Q: What does r2SCANh give for In12Ga11Si2P23 (P3m1)?
A: The calculated band gap is 0.71 eV.

In experiments on MgFe2O4 (magnesioferrite, Fd-3m), the saturation magnetisation is 0.138 T. In experiments on MgFe2O4 (spinel, Fd-3m), the ordered moment is 2.48 μB (for Fe, Fe3+ on octahedral B site, 14 mol% Mg on A sites, neutron diffraction).
Task: estimate the r2SCAN+U+rVV10 result for MgFe2O4 (R-3m).
Answer: largest local moment 3.67 μ_B, net magnetization 0.00 T and energy of the lowest non-ferromagnetic order relative to the ferromagnetic state -174.6 meV per magnetic atom

Q: What does r2SCAN give for Ta<sub>3</sub>FeCa<sub>3</sub>RbO<sub>13</sub> (No. 4) (element: O)?
A: The formation energy of a surface O vacancy is 1.65 eV.

Q: What does r2SCAN+rVV10 give for the (10-13) TaKTe<sub>2</sub> surface (No. 194) (remark: may be polar)?
A: The surface formation energy is 0.52 J/m².

Q: What does r2SCAN+rVV10 give for ZnGeO<sub>3</sub> ilmenite?
A: The bulk modulus is 202 GPa.

Q: What does r2SCAN+rVV10 give for Sn<sub>8</sub>Ga<sub>11</sub>Mg<sub>8</sub>As<sub>27</sub> (No. 119)?
A: The magnetic moment per atom is 0.00 μ_B/atom.

Task: estimate the r2SCAN+D4 result for LiVO2(OH)2 (P21).
Answer: G-modulus 13 GPa and Young's modulus of elasticity 34 GPa

Q: What does r2SCAN+rVV10 give for the (301) surface of Cs3MgI5 (I4/mcm)?
A: The surface formation energy is 0.20 J/m².

Q: What does HSE06 give for RbHfAsS (P21/c)?
A: The calculated band gap is 0.85 eV.

Task: estimate the rev-vdW-DF2 result for CuBa (No. 194).
Answer: ΔE<sub>f</sub> -0.10 eV per atom

Q: What does HSE06 give for Hf2V6O19 (I4/m)?
A: The ΔE<sub>f</sub> is -2.63 eV per atom.

Q: What does the study of adsorption in HSE06+D4 (starting from r2SCAN's structures) give for the (001) Pd<sub>4</sub>Sb surface (No. 12)?
A: The ΔE_H* (HSE06+D4) is -0.68 eV, the ΔE_S* (HSE06+D4) is -0.67 eV and the HSE06+D4 adsorption energy difference (H minus S) is -0.02 eV.

Task: estimate the r2SCAN+rVV10 result for Ir<sub>6</sub>Sr<sub>2</sub>NaKSi<sub>6</sub> (No. 99).
Answer: G-modulus 50 GPa and Young's modulus of elasticity 121 GPa

Q: What does r2SCAN give for CrB-type LaGa (Cmcm)?
A: The magnetic moment per atom is 0.04 μ_B/atom.

Task: estimate the r2SCAN result for Al<sub>8</sub>CO<sub>4</sub>N<sub>4</sub> (No. 143).
Answer: mass per unit volume 3.04 g/cc, E<sub>compound</sub> − E<sub>competing</sub> phases 7 meV per atom and cohesive energy of the solid 6.03 eV per atom

Q: What does HSE06 with spin-orbit coupling where it matters, at 300 K give for Al<sub>2</sub>CdMg<sub>2</sub>BaGe<sub>2</sub>O<sub>10</sub>F<sub>2</sub> (No. 5) (carriers: electrons)?
A: The HSE06 electron DOS mass is 0.42 m₀.

Task: estimate the LDA result for Ir<sub>2</sub>Co (No. 194).
Answer: mass per unit volume 19.26 g/cc, E<sub>compound</sub> − E<sub>competing</sub> phases 41 meV per atom and total density of states (TDOS) at E<sub>F</sub> 0.96 per eV per atom

Task: estimate the r2SCAN result for the O<sub>i</sub> defect in MnHfSi (No. 62).
Answer: binding energy of a single interstitial O atom 1.81 eV, change in cell volume induced by one extra oxygen atom 8.7 Å³ and change in total magnetic moment of the cell on adding one O atom 0.07 μ_B

Q: What does r2SCAN+rVV10 give for BeCdTe<sub>2</sub> (No. 115)?
A: The magnetic moment per atom is 0.00 μ_B/atom.

Task: estimate the r2SCAN+U result for a neutral O vacancy in Li2CaTiO4 (I-42m).
Answer: vacancy-induced change in total magnetic moment 0.00 μ_B

Q: What does r2SCAN give for RhZnAl2 (P63mc)?
A: The V/N is 15.0 Å³ per atom.

Q: What does r2SCAN give for the (001) Sc<sub>5</sub>PtBi<sub>5</sub>PbSr<sub>12</sub>O<sub>36</sub> surface (No. 1)?
A: The surface formation energy is 1.15 J/m².

Task: estimate the r2SCAN result for a neutral Co vacancy in Nb20Co3Pt6Al (P2/m).
Answer: vacancy-induced change in total magnetic moment 1.41 μ_B

Task: estimate the r2SCAN+rVV10 result for SbP<sub>8</sub> (No. 12).
Answer: ΔE<sub>f</sub> 0.02 eV per atom

Q: What does r2SCAN give for AlAu<sub>4</sub>S<sub>2</sub> (No. 147)?
A: The calculated band gap is 0.00 eV.

Q: What does PBEsol give for GaY<sub>3</sub>Te<sub>2</sub> (No. 12)?
A: The ΔE<sub>f</sub> is -1.17 eV per atom.

Task: estimate the r2SCAN result for ScAl3O6 (R3).
Answer: V/N 9.2 Å³ per atom

Task: estimate the HSEsol result for Mo<sub>7</sub>OsRb<sub>8</sub>Sb<sub>8</sub>O<sub>48</sub> (No. 8).
Answer: calculated band gap 1.56 eV

As measured, Cs2SiP2 (Ibam) has a volume of 32.66 Å³/atom (diffraction).
Q: What does r2SCAN give for Cs<sub>2</sub>SiP<sub>2</sub> (No. 72)?
A: The V/N is 33.4 Å³ per atom.

Q: What does r2SCAN+rVV10 give for MgCaSi<sub>2</sub>N<sub>4</sub> (No. 7)?
A: The G-modulus is 88 GPa and the Young's modulus of elasticity is 223 GPa.

Measurements on Mg0.25Zn0.75O (alloy, P63mc) find a band gap of 3.83 eV (film, optical absorption).
Q: What does HSE06 give for ordered Mg<sub>0.25</sub>Zn<sub>0.75</sub>O (No. 115)?
A: The calculated band gap is 2.93 eV.

Q: What does r2SCAN+rVV10 give for the (110) surface of CdAl2SiP4 (I-4) (remark: may be polar)?
A: The surface formation energy is 1.09 J/m².